Computed values

Compound & Symmetry & Case & experimental value & Functional & Remark & Result \\
\hline
Al2O3 & P3121 & - & Al2O3 (R-3c): band gap 8.8 eV & HSE06@PBE & - & calculated smallest direct gap 5.380 eV \\
SnNbSe4 & P2/m & - & - & MACE-MPA-0 (machine-learned potential) & doubtful: it includes the strain energy of another functional's geometry & energy of formation -0.52 eV per atom \\
Ga3InSe2S2 & P3m1 & neutral interstitial Li (Li_i), 32-atom supercell, elemental reference states & - & PBE+D3(BJ) & doubtful & defect formation energy -0.70 eV \\
Cu2In2HfSnO8 & Imm2 & - & - & MACE-MPA-0 (machine-learned potential) & - & energy of formation -1.65 eV per atom \\
1T-TiTe2 & P-3m1 & isolated sheet, 1L & - & optB86b-vdW & - & density of states within about 0.2 eV of the Fermi level 0.483 states/eV per atom \\
Bi2Te3 & - & isolated sheet & - & DFT-PBEsol & - & electron affinity 4.46 eV \\
Zn3Cd3S5Te & P3m1 & Al-on-Zn substitution (Al_Zn) (site 1 of 3), sublattice concentration 1/9 & - & DFT-PBEsol & - & substitution energy 0.54 eV \\
gamma-In2Se3 & - & neutral Se vacancy (V_Se) (site 1 of 3), 30-atom host supercell, Se-rich regime & - & DFT (LDA) & doubtful: it includes the strain energy of another functional's geometry & defect formation energy 1.59 eV \\